Computed values

C6Br6 [P2_1/c] / r2SCAN50 / calculated smallest direct gap: 6.320 eV
PdAuCu3 [C2/c], +4.5% shear strain between [010] and [100] / r²SCAN / density of states within about 0.2 eV of the Fermi level: 0.292 states/eV per atom / energy relative to the unstrained cell: 5.760 meV/atom / shear stress: 3.053 GPa
MnRuCoGa [R3m], on the lattice of MnRuIrGa / HSE / net moment: 0.30 μB per atom
K2Sb2SSe3 [P1], at 2 GPa / HSE / lattice constant a: 6.257 Å / lattice constant b: 6.375 Å / lattice constant c: 7.023 Å / density: 4.109 g/cm³ / mean distance to the nearest neighbour: 2.677 Å / shortest distance from Sb to its first shell of neighbours: 2.420 Å
PdZn [Pmmn] / rev-vdW-DF2 / density of states within about 0.2 eV of the Fermi level: 0.326 states/eV per atom / mean Fermi velocity: 8.167 10⁵ m/s
zinc blende MgSe / GGA-PBEsol / volume: 26.2 Å³ per atom
AlAsO4 [C2221], -1% biaxial strain in the (001) plane / r²SCAN / volume: 14.9 Å³ per atom [lab value: unstrained AlAsO4 (P3121): volume 13.68 Å³/atom (diffraction)]
GeC [Imm2], on the lattice of SiC / vdW-DF2 / density of states within about 0.2 eV of the Fermi level: 0.166 states/eV per atom
CuGaSi2O6 [R3], +2% biaxial strain in the (0001) plane, other dimensions held / SevenNet-l3i5 (machine-learned potential) / energy relative to the unstrained cell: 10.94 meV/atom / mean in-plane stress, positive in tension: 9.275 GPa
Ta2AsP [Imm2], Imm2 order with 50% unlike pairs / MS-B86bl / density of states within about 0.4 eV of the Fermi level: 0.204 states/eV per atom
YbPt5 [Cm] / r²SCAN / density of states within about 0.2 eV of the Fermi level: 0.774 states/eV per atom
γ-MoC, -1% uniaxial strain along [1-100] / HSE / density of states within about 0.2 eV of the Fermi level: 0.154 states/eV per atom / mean Fermi velocity: 6.292 10⁵ m/s